Computed values

hybrid DFT (HSE06) gives HfP2S6 [Fdd2] a calculated bandgap of 3.30 eV. HSE06@PBE gives GeF2 [Fm-3m] a calculated bandgap of 5.13 eV. DFT (PBE) predicts that SnGeO2S2 [Cmmm] (at p = 12 GPa) has a calculated bandgap of 0.00 eV. HSE06@PBE gives Na3AgH4O4 [Cm] a calculated bandgap of 2.78 eV. HSE03 gives AlNbO4 [Pnc2] (-0.75% biaxial strain in the (100) plane) a calculated bandgap of 4.37 eV. AM05 predicts that Pt7Ge2Si2 [P3m1] has a calculated bandgap of 0.00 eV. HSE06@PBE predicts that Sn6SiO8 [P63mc] (-1% [0001] uniaxial strain) has a calculated bandgap of 2.58 eV. PBE0@PBE predicts that 2H-WSe2 [P63/mmc] has a calculated bandgap of 1.92 eV. Experimentally, WSe2 (P63/mmc) has a band gap of 1.2 eV (indirect). HSE06@PBE gives Ga4TeSe2S [P3m1] a calculated bandgap of 1.00 eV. DFT (r2SCAN) gives InGaPSb [P3m1] (+2.4% biaxial strain in the (0001) plane) (remark: doubtful: the gap is so narrow that the bands may be crossed or inverted) a calculated bandgap of 0.12 eV. DFT (PBE) gives ZnGeN2 [P3m1] (+0.8% uniaxial strain along [11-20]) a calculated bandgap of 0.00 eV. In the lab, unstrained ZnGeN2 (Pna21) shows a band gap of 3.42 eV (powder). GLLB-SC predicts that MgO [Fm-3m] (+1.5% uniaxial strain along [110]) has a calculated bandgap of 7.79 eV. As measured, unstrained MgO (Fm-3m) has a band gap of 7.7 eV (approximate). r2SCAN+D3(BJ) gives Sb2Te3 [R-3m] (at 2 GPa) (remark: doubtful: so small a gap may close between the k-points) a calculated bandgap of 0.02 eV. In experiments on Sb2Te3 (layered quintuple-layer structure, R-3m) at ambient pressure, the band gap is 0.2 eV (scanning tunneling spectroscopy). DFT (LDA) gives AlCl3 [C2/m] a calculated bandgap of 4.87 eV. DFT (PBEsol) gives TaNbP2 [Pc] (+2% biaxial strain in the (001) plane) a calculated bandgap of 0.00 eV. revPBE predicts that Nb3TaCo12 [P4/mmm] has a calculated bandgap of 0.00 eV.